Calculated properties

Calculations on ZrHfSiO6 (P2, no. 3) (under an applied pressure of 1 GPa) with PBEsol yield a me* of 0.60 m_e.
Calculations on In6PAs4Sb (R3, no. 146) (uniaxial [1-100] strain of +0.5%) with PBE yield a cell length a of 7.626 Å, a c of 21.62 Å, a D_calc of 5.242 g/cc, an average nearest-neighbour interatomic distance of 2.659 Å, a shortest As nearest-neighbour distance of 2.678 Å and a longest As bond length in the first coordination shell of 2.706 Å.
Experiment gives Ti (P63/mmc) a volume of 17.66 Å³/atom (diffraction). With GFN1-xTB (tight binding), we obtain for titanium (Ti) (P6/mmm, no. 191) a volume per atom of 18 A^3/atom.
Calculations on PdAsSe (Immm, no. 71) (under an applied pressure of 20 GPa) with LDA (VWN) yield a DOS within ~0.2 eV of EF of 0.457 states/eV per atom.
Calculations on Ga3As2Sb (P3m1, no. 156) (lattice fixed to that of In3As2Sb) with PBEsol+D3(BJ) (remark: doubtful) yield a DOS within ~0.2 eV of EF of 0.064 states/eV per atom.
With PBEsol, we obtain for wurtzite MgTe (P63mc) (+0.5% biaxial strain in the (0001) plane) a me* of 0.16 m_e.
With r2SCAN, we obtain for CaFe2O4 (Pnma) a calculated Eg sampled on the k-grid (possibly larger than the full-zone gap, set to 0 when less than 0.1 eV) of 1.08 eV.
Calculations on TiNiAl4 (Amm2, no. 38) with PET-OMat-S (machine-learned potential) yield a volume per atom of 15 A^3/atom.
Calculations on BaCaVO4 (I4mm, no. 107) with LDA+U yield a net magnetization of 0.1 μ_B/atom.
With LDA, we obtain for HfSnS2Se2 (P3m1, no. 156) (uniaxial [11-20] strain of -0.75%) a calculated bandgap energy of 0.5 eV.
Calculations on ScZnGaC2 (P-4m2, no. 115) with RPBE yield a volume per atom of 15 A^3/atom.
With PBEsol, we obtain for beta-Zn2P2O7 (C2/m) a calculated bandgap energy of 3.7 eV.
In the lab, MnTe (F-43m) shows a Young's modulus of 34 GPa (film, nanoindentation on the). Calculations on manganese(II) telluride (MnTe) (Fm-3m, no. 225) with CHGNet 0.3.0 (machine-learned potential) yield a VRH shear modulus G of 16.78 GPa, a VRH Young's modulus of 42.82 GPa, an elastic tensor component C11 of 83.49 GPa, an elastic tensor component C12 of 5.96 GPa, an elastic tensor component C44 of 8.82 GPa and a Hill-averaged Poisson ratio of 0.276.
With PET-OMat-S (machine-learned potential), we obtain for Ti7NiSi8 (Pm) a lowest optical phonon frequency at Γ (imaginary shown as negative) of 70.92 cm-1.
With PBE, we obtain for Re3Ir (I4/mmm, no. 139) a calculated bandgap energy of 0.0 eV.
Experimentally, NbS2Cl2 (C2/m) has a volume of 21.90 Å³/atom (diffraction). With MACE-MPA-0+D3(BJ) (machine-learned potential), we obtain for NbS2Cl2 (C2/m) a volume per atom of 22 A^3/atom.
With PBE, we obtain for RuIrNiAl3 (P4mm, no. 99) a bulk resistivity × MFP, c direction of 26.06 10⁻¹⁶ Ω m².
When unstrained MnS (α, Fm-3m) is measured, the ordered moment is 5 μB (for Mn, 4.2 K). With PBE, we obtain for manganese monosulfide (MnS) (Cmc2_1, no. 36) (uniaxial [100] strain of -2.25%) a maximum atom-resolved spin moment of 4.024 Bohr magnetons, a strain energy per atom of 1.892 meV/atom and a σ (uniaxial, tension positive) of -1.200 GPa.
Calculations on Sn3Sb4 (P6_3/m, no. 176) with PBE yield a formation energy per atom of 0.2 eV atom⁻¹.
With GFN1-xTB (tight binding), we obtain for W3AgS3 (P6_3/m, no. 176) (remark: without LO-TO splitting) a maximum zone-center phonon frequency (no LO-TO splitting) of 350 cm-1.
Calculations on ordered Sn0.5Ge0.25Si0.25 (P-4m2, no. 115) (-1.5% isotropic strain within the (001) plane) with r2SCAN+rVV10 (remark: without LO-TO splitting) yield a maximum zone-center phonon frequency (no LO-TO splitting) of 356 cm-1.
Calculations on InGa3Sb4 (Pm) (-4.5% uniaxial strain along [001], other dimensions held) with PET-MAD-S 1.6 (machine-learned potential) yield a strain energy per atom of 17.77 meV/atom and a σ (uniaxial, tension positive) of -4.221 GPa.
With HSE06@PBE, we obtain for InGaAl2O6 (Cm) (+1.5% uniaxial strain along [001], other dimensions held) a calculated minimum direct band gap of 4.394 eV.
In the lab, ZrN (Fm-3m) shows a volume of 11.99 Å³/atom (diffraction). Calculations on rocksalt zirconium mononitride (Fm-3m, no. 225) with optB88-vdW yield a volume per atom of 12 A^3/atom.